Computed values

Task: estimate the r2SCAN+rVV10 result for K2SnAs2S6 (P-3).
Answer: calculated band gap 1.42 eV
Experiment gives it an optical gap of 1.89 eV (at an unstated temperature, by diffuse reflectance, on a powder).

Q: What does r2SCAN give for BaRh12B6 (R-3m)?
A: The net spin moment is 0.00 Bohr magnetons per atom.

Task: estimate the the RPA on the volume (on r2SCAN's orbitals) result for GaInAg2Te4 (I-4).
Answer: RPA equilibrium volume 31.73 Å³/atom

Task: estimate the r2SCAN result for Ga3Mn2(01-11) (P-3m1).
Answer: specific surface energy 1.12 J/m^2

Task: estimate the r2SCAN, Reuss's bound at 300 K result for AlRuCoTi (F-43m).
Answer: bulk modulus (Reuss bound) at room temperature calculated with r²SCAN 209.7 GPa

Task: estimate the r2SCAN+rVV10 result for SrP (P-62m).
Answer: V/N 28.1 Å³/atom
As measured, SrP (P-62m) has a volume of 28.14 Å³/atom (diffraction).

Q: What does r2SCAN give for the (0001) surface of Mg3P2 (P-3m1)?
A: The specific surface energy is 0.75 J/m^2.

Q: What does r2SCAN+rVV10 give for TbTe (Fm-3m)?
A: The V/N is 29.0 Å³/atom.
In the lab, it shows a volume of 28.89 Å³/atom (diffraction).

Task: estimate the r2SCAN result for RuYCaH6 (F-43m).
Answer: rigidity modulus 43 GPa and Young's modulus E 109 GPa

Q: What does PBEsol give for ZrPbO4 (I41/a)?
A: The K_0 is 170 GPa.

Task: estimate the HSE06 result for In2Ge2O7 (Fd-3m).
Answer: calculated band gap 3.09 eV
In the lab, In2Ge2O7 (C2/m) shows a band gap of 4.43 eV.

Task: estimate the r2SCAN result for Ni2CaGeAs (I4mm).
Answer: phonon-limited resistivity at room temperature along the most conductive direction (r2SCAN) 22.79 μΩ-cm, resistivity ratio of the least conductive to the most conductive direction at the r2SCAN level 1.52, Ziman resistivity ρ_e-ph at T = 77 K (r²SCAN) 5.40 μΩ-cm, temperature coefficient of the phonon-limited resistivity at room temperature in r2SCAN 0.354 % per K, electron transport lifetime τ_tr at room temperature (Drude model, r2SCAN) 7.8 fs and unscreened plasma frequency ω_p from the r²SCAN functional 4.59 eV

Q: What does r2SCAN+U give for Cr3Fe2MgO8 (R3m)?
A: The rigidity modulus is 70 GPa and the Young's modulus E is 186 GPa.

Task: estimate the r2SCAN result for Al2Ni3Fe (P-3m1).
Answer: V/N 11.6 Å³/atom

Q: What does r2SCAN give for Hf2Al3 (Fdd2)?
A: The net spin moment is 0.00 Bohr magnetons per atom.

Q: What does r2SCAN give for RbLiHgS2 (I-4m2)?
A: The rigidity modulus is 14 GPa and the Young's modulus E is 36 GPa.